cubic strontium chloride, -2.4% [110] uniaxial strain, lateral dimensions fixed by PBEsol+D3(BJ) (remark: without LO-TO splitting) => highest phonon wavenumber at q = 0 (without LO–TO splitting) 202 1/cm
Ag2BiGaSe4 (I-4) by PET-MAD-S 1.6 (machine-learned potential) (remark: without LO-TO splitting) => highest phonon wavenumber at q = 0 (without LO–TO splitting) 218 1/cm
In8SnPb (C2/m), biaxial ε∥ = -2.4%, (010) plane by DFT (r2SCAN) (remark: without LO-TO splitting) => highest phonon wavenumber at q = 0 (without LO–TO splitting) 113 1/cm
δ-tungsten mononitride (P-6m2), [1-100]–[11-20] shear strain: +5.4% by optB86b-vdW (remark: without LO-TO splitting) => highest phonon wavenumber at q = 0 (without LO–TO splitting) 485 1/cm
skippenite (Bi2Se2Te) (R-3m), +1.2% shear strain between [1-100] and [11-20] by rVV10 (remark: without LO-TO splitting) => highest phonon wavenumber at q = 0 (without LO–TO splitting) 158 1/cm; vs lab value: unstrained Bi2Se2Te (rhombohedral tetradymite-type, R-3m): highest zone-centre phonon = 159 cm⁻¹ (300 K, polarised micro-Raman)
MgHfZnGa (Pmmm), lattice fixed to that of MgTiZnGa by hybrid DFT (HSE06) (remark: without LO-TO splitting) => highest phonon wavenumber at q = 0 (without LO–TO splitting) 334 1/cm
potassium tetrafluorogallate (KGaF4) (P4/mmm) by PET-MAD-S 1.6 (machine-learned potential) (remark: without LO-TO splitting) => highest phonon wavenumber at q = 0 (without LO–TO splitting) 585 1/cm
CuSi2P3 (Imm2) by DFT (r2SCAN) (remark: without LO-TO splitting) => highest phonon wavenumber at q = 0 (without LO–TO splitting) 528 1/cm
LaHf2NbO8 (I-4) by DFT-PBEsol (remark: without LO-TO splitting) => highest phonon wavenumber at q = 0 (without LO–TO splitting) 779 1/cm
Mg2ScPd2 (C2/m), +1.6% uniaxial strain along [001] by DFT (r2SCAN) (remark: without LO-TO splitting) => highest phonon wavenumber at q = 0 (without LO–TO splitting) 282 1/cm
Ag3SbSe3 (R3c) by PET-OMAD-S (machine-learned potential) (remark: doubtful: it relaxed to a cell whose proportions differ from the given one's by over 8%; without LO-TO splitting) => highest phonon wavenumber at q = 0 (without LO–TO splitting) 211 1/cm
barium aluminum tantalate (Ba2AlTaO6) (Fm-3m) by r2SCAN+D3(BJ) (remark: without LO-TO splitting) => highest phonon wavenumber at q = 0 (without LO–TO splitting) 791 1/cm
Cu2ZnSnSeTe3 (Cm) by hybrid DFT (HSE06) (remark: without LO-TO splitting) => highest phonon wavenumber at q = 0 (without LO–TO splitting) 213 1/cm
HfSn2O6 (P-31m) by SevenNet-l3i5 (machine-learned potential) (remark: without LO-TO splitting) => highest phonon wavenumber at q = 0 (without LO–TO splitting) 690 1/cm
B2NP (P-4m2), biaxial ε∥ = +1.2%, (110) plane by DFT-PBEsol (remark: without LO-TO splitting) => highest phonon wavenumber at q = 0 (without LO–TO splitting) 957 1/cm
CdMn2SnO6 (R3) by DFT-PBEsol (remark: without LO-TO splitting) => highest phonon wavenumber at q = 0 (without LO–TO splitting) 566 1/cm